Calculated properties

Sn2Te5 [R-3m] / r2SCAN+rVV10 / mean atomic volume 32.3 Å³/atom
AgO12P2TlV2 [P-1] / HSE06 / mean atomic volume 14.8 Å³/atom
Nb5CuSn4 [P4/mmm] / r2SCAN+rVV10 / mean atomic volume 19.6 Å³/atom
N2Ti3 [Fddd] / r²SCAN / mean atomic volume 11.3 Å³/atom
B8F32Mg3Mn [P2/m] / r2SCAN+rVV10 / mean atomic volume 12.2 Å³/atom
PrPt5 [P6/mmm] / r²SCAN / mean atomic volume 18.5 Å³/atom; vs measured: volume = 18.10 Å³/atom (diffraction)
Cu2Hg2MnTi2 [I4/mmm] / r²SCAN / mean atomic volume 15.5 Å³/atom
C2Hf2NZr [P4/nmm] / r²SCAN / mean atomic volume 12.4 Å³/atom
V14Si5O24 [P-3m1] / r²SCAN / mean atomic volume 10.0 Å³/atom
Dy4In3Se8Tl [R-3m] / r2SCAN+rVV10 / mean atomic volume 28.0 Å³/atom
Se9Sn5 [R-3m] / r2SCAN+rVV10 / mean atomic volume 27.3 Å³/atom
Ge9O16 [P1] / r²SCAN / mean atomic volume 10.2 Å³/atom
N3Nb2 [Pnma] / r²SCAN / mean atomic volume 10.0 Å³/atom
CaBeO2 [Cmcm] / r²SCAN / mean atomic volume 13.8 Å³/atom
Cu2O4Sr [Fmmm] / HSE06 / mean atomic volume 14.1 Å³/atom
CSi3Ta3V2 [P6_3/mcm] / r²SCAN / mean atomic volume 13.3 Å³/atom
AcAsSe [Pnma] / r²SCAN / mean atomic volume 28.6 Å³/atom
TlScSe2 [R-3m] / r2SCAN+rVV10 / mean atomic volume 25.7 Å³/atom
Bi2C6In3TaZr6 [P3m1] / r2SCAN+rVV10 / mean atomic volume 17.5 Å³/atom
Sb2Se2Te [R-3m] / r2SCAN+rVV10 / mean atomic volume 28.9 Å³/atom; vs measured: Sb2Se2Te (R3m): volume = 28.79 Å³/atom (diffraction)
Ca2AuN [R-3m] / r²SCAN / mean atomic volume 20.1 Å³/atom; vs measured: Ca2AuN (Cmcm): volume = 19.89 Å³/atom (diffraction)
YPd4Cu [I4/mmm] / r²SCAN / mean atomic volume 15.9 Å³/atom
BGaV [Cmcm] / r²SCAN / mean atomic volume 10.9 Å³/atom
Cd4Ti5N4 [P-3m1] / r²SCAN / mean atomic volume 13.4 Å³/atom
F6HgSn [R-3] / r2SCAN+rVV10 / mean atomic volume 14.5 Å³/atom
silver tetrachlorogallate (AgGaCl4) [P2_1/c] / r2SCAN+rVV10 / mean atomic volume 25.2 Å³/atom
Al6Rb7Si6 [I4mm] / r2SCAN+rVV10 / mean atomic volume 32.8 Å³/atom
IPtSe [Pmmn] / rev-vdW-DF2 / mean atomic volume 26.9 Å³/atom
W3OsC2 [P-6m2] / r²SCAN / mean atomic volume 12.0 Å³/atom
CsCu6 [P-3m1], ISPIN = 1 / r²SCAN / mean atomic volume 24.1 Å³/atom
C4Hf2MoTi [P2/m] / r²SCAN / mean atomic volume 11.3 Å³/atom
Ge7Si [R3m] / r²SCAN / mean atomic volume 22.4 Å³/atom